First-principles data

When Ca2P2O7 [#12] is calculated with BEEF-vdW, the transverse speed of sound in a polycrystal is 3.942 km/s and the elastic Debye temperature is 548.3 K.
We ran r2SCAN meta-GGA on ordered KSe0.5S0.5 [#186] (+4.5% biaxial strain in the (0001) plane) and found that its volume is 33.8 Å³ per atom.
We ran r2SCAN meta-GGA on Cd4HgSSe4 [R3m] and found that its formation energy is -0.67 eV per atom.
We ran MACE-MPA-0 (machine-learned potential) on In2Al2N2PAs [#25] (remark: doubtful: it relaxed to a cell whose proportions differ from the given one's by over 8%) and found that its lowest optical phonon at the zone centre (negative if imaginary) is 66.80 cm⁻¹.
When ordered Al0.25Ga0.75O [#1] is calculated with AFQMC, the cohesive energy is 4.928 eV/atom.
When ordered Mg0.5Cd0.5Se [#26] is calculated with PET-OMAD-S+D3(BJ) (machine-learned potential), the mean lattice thermal conductivity at 300 K is 3.183 W/(m K) and the mean lattice thermal conductivity at 300 K with a single isotope of each element is 3.241 W/(m K).
When ordered Cu5Sn0.5Ge0.5 [#12] (at 1.5 GPa) is calculated with r2SCAN meta-GGA, the longest distance from Sn to its first shell of neighbours is 2.686 Å and the change in volume is -1.014 %.
When intermetallic BaRh2Sn [#166] (-1.5% uniaxial strain along [0001]) is calculated with HSE06 hybrid DFT (remark: without LO-TO splitting), the highest zone-center phonon frequency is 205 cm⁻¹.
We ran r2SCAN meta-GGA on WNi2Au [P4/mmm] and found that its formation energy is 0.07 eV per atom.
When In2Al2N3P [Cm] (+0.5% uniaxial strain along [001]) is calculated with HSE03, the computed smallest direct gap is 0.366 eV, the energy relative to the unstrained cell is 0.203 meV/atom and the uniaxial stress, positive in tension is 0.876 GPa.
We ran GW (G0W0 from r2SCAN) on ordered AlP0.25As0.75 [#160] (at 4 GPa) and found that its computed band gap is 2.04 eV.
We ran DFT (PBEsol) on ordered BaS0.25Se0.75 [#65] (-2.4% biaxial strain in the (100) plane) and found that its static dielectric constant is 13.8.
When the tungsten zirconium silicide WZrSi2 [#44] is calculated with SevenNet-l3i5 (machine-learned potential), the lowest optical phonon at the zone centre (negative if imaginary) is -77.72 cm⁻¹.
We ran DFT (PBEsol) on BaZnO2 [P3121] (-1.2% uniaxial strain along [0001]) and found that its volume is 16.4 Å³ per atom. Measurements on unstrained BaZnO2 (P3121) find a volume of 17.00 Å³/atom (diffraction).
We ran r2SCAN meta-GGA on ordered Ga0.5Al0.5As0.75Sb0.25 [#42] and found that its lattice constant a is 8.199 Å, its lattice constant b is 8.202 Å, its lattice constant c is 11.57 Å, its density is 4.611 g/cm³, its mean distance to the nearest neighbour is 2.482 Å and its mean distance from Al to its 4 nearest neighbours is 2.509 Å.
We ran r2SCAN meta-GGA on Al3InSe4 [Pm-3m] (-0.8% uniaxial strain along [110]) and found that its lowest optical phonon at the zone centre (negative if imaginary) is 28.35 cm⁻¹.